{"compound": "HgGa4As4S", "space_group": "R3m", "system": "-2.4% biaxial strain in the (10-10) plane", "method": "DFT-r2SCAN", "electron band mass [mₑ]": 0.06}
{"compound": "EuAuBi", "space_group": "P63/mmc", "system": "on the lattice of EuCuBi", "method": "PBEsol+SOC", "remark": "doubtful: the average over energy may be far from the value at the Fermi level itself, and can even change the other way", "DOS near EF (about ±0.2 eV) [states/eV per atom]": 1.425}
{"compound": "CaTiN2", "space_group": "P3m1", "method": "DFT-PBEsol", "hole conductivity effective mass (directional harmonic mean) [mₑ]": 0.693}
{"compound": "Sn2CrTe6", "space_group": "C2/m", "method": "MS-B86bl", "magnetic moment [Bohr magnetons per atom]": 0.29}
{"compound": "arsenic trisulfide", "space_group": "P2_1/m", "system": "using the Sb2S3 cell parameters", "method": "rev-vdW-DF2", "power reflection coefficient at 589 nm [%]": 52.57, "refractive index at a wavelength of 589 nm": 3.570, "imaginary part of the refractive index at 589 nm": 3.037, "refractive index at a wavelength of 193 nm": 1.099, "imaginary part of the refractive index at 193 nm": 1.526, "experiment": "unstrained As2S3 (amorphous): refractive index 2.4 (infrared)"}
{"compound": "sodium oxide", "space_group": "Pnma", "method": "PET-OMAD-S (machine-learned potential)", "GH [GPa]": 18.03, "aggregate Young's modulus Y (VRH) [GPa]": 47.39, "νH": 0.314, "longitudinal sound velocity vl (polycrystalline) [km/s]": 5.070, "transverse elastic wave velocity in the polycrystal [km/s]": 2.640, "ΘD (elastic) [K]": 371.6}
{"compound": "Ta2Nb7", "space_group": "C2/m", "system": "P = 4 GPa", "method": "DFT-PBEsol", "DOS near EF (about ±0.2 eV) [states/eV per atom]": 1.378}
{"compound": "BaPbScNbO6", "space_group": "R3", "method": "DFT-r2SCAN", "volume [Å^3/atom]": 13.8}
{"compound": "CrB-type NbB", "space_group": "Cmcm", "system": "+1% biaxial strain in the (010) plane", "method": "DFT-PBEsol", "volume [Å^3/atom]": 11.4, "experiment": "unstrained NbB (Cmcm): volume 11.39 Å³/atom (diffraction)"}
{"compound": "SrTeWO6", "space_group": "P3", "method": "DFT-HSE06", "remark": "doubtful", "hole conductivity effective mass (directional harmonic mean) [mₑ]": 4.675}
{"compound": "Co3Pt5", "space_group": "Pmm2", "system": "using the Co3Ni5 cell parameters", "method": "DFT-PBEsol", "DOS near EF (about ±0.2 eV) [states/eV per atom]": 1.041, "DOS spin polarization near EF [%]": -9.10, "largest single-site spin moment (m_max) [μB]": 1.615}
{"compound": "Zr2Ag2In3Sn", "space_group": "Fmmm", "method": "r2SCAN+SOC", "remark": "doubtful: it includes the strain energy of another functional's geometry", "formation enthalpy [eV/atom]": -0.31}
{"compound": "MgHgGe2P4", "space_group": "I-4", "system": "uniaxial [001] strain of +2.4%", "method": "LAK", "median of the optical transition energies [eV]": 4.400}
{"compound": "Pb2HFBr2", "space_group": "P-4m2", "method": "DFT (LDA)", "electron band mass [mₑ]": 0.36}
{"compound": "Sc4Co2NiZn", "space_group": "R-3m", "system": "+4.5% uniaxial strain along [1-100]", "method": "DFT-PBEsol", "DOS near EF (about ±0.2 eV) [states/eV per atom]": 0.711, "E_strain [meV/atom]": 11.11, "tension-positive uniaxial stress [GPa]": 4.951}
{"compound": "HgGaCl4", "space_group": "P-1", "method": "rev-vdW-DF2", "volume [Å^3/atom]": 27.3}
{"compound": "silver metasilicate", "space_group": "P2_12_12_1", "system": "uniaxial [010] strain of +1.6%", "method": "DFT-PBEsol", "volume [Å^3/atom]": 13.2, "experiment": "unstrained Ag2SiO3 (P212121): volume 13.35 Å³/atom (diffraction)"}
{"compound": "Ti3As", "space_group": "Pm-3n", "method": "DFT-r2SCAN", "volume [Å^3/atom]": 15.7}
{"compound": "Cu3CS4", "space_group": "I-42m", "system": "+1% uniaxial strain along [001]", "method": "DFT (LDA)", "calculated bandgap energy [eV]": 0.00}
{"compound": "TaNb5Mo6", "space_group": "Immm", "method": "DFT-PBEsol", "calculated bandgap energy [eV]": 0.00}
{"compound": "V2WO8", "space_group": "P1", "system": "ordering with Cm symmetry, 50% of pairs unlike", "method": "DFT-r2SCAN", "E − E(Cm order, 20% unlike pairs) [meV/atom]": 32.11}
{"compound": "Mn2Co3NiAu2N", "space_group": "Fmm2", "method": "DFT-r2SCAN", "magnetic moment [Bohr magnetons per atom]": 1.43}
{"compound": "Mg4Hf4Cu3AgZn4", "space_group": "P-43m", "method": "DFT-HSE06", "remark": "doubtful: it includes the strain energy of another functional's geometry", "formation enthalpy [eV/atom]": -0.12}
{"compound": "RuZn7", "space_group": "Fm-3m", "method": "DFT-r2SCAN", "ρ [g/cm^3]": 8.413, "nearest-neighbor distance averaged over all atoms [Å]": 2.691, "a-axis length [Å]": 7.612, "average nearest-neighbor distance at the 12-coordinate Zn site [Å]": 2.691}